ordered SnSe₀.₇₅S₀.₂₅ (space group #166) by r2SCAN+rVV10 => formation energy -0.42 eV per atom
Hg₃SeS₂ (space group #62) by r2SCAN+rVV10 => formation energy -0.18 eV per atom
GaZr₃N₂ (space group #194) by DFT-r2SCAN => formation energy -1.48 eV per atom
Dy₃Au₃Sb₄ (space group #220) by DFT-r2SCAN => formation energy -0.94 eV per atom
Mg13Ti5O12N6 (space group C2/m) by DFT-r2SCAN => formation energy -2.58 eV per atom
Cs2Sn2Te3 (space group I213) by DFT-r2SCAN => formation energy -0.69 eV per atom
SrRu₂O₆ (space group #162) by DFT-r2SCAN => formation energy -1.67 eV per atom
SiC (silicon carbide) (space group #194) by r2SCANh => formation energy 0.07 eV per atom; vs experiment: SiC (F-43m): formation enthalpy = -73.19 kJ/mol (298.15 K)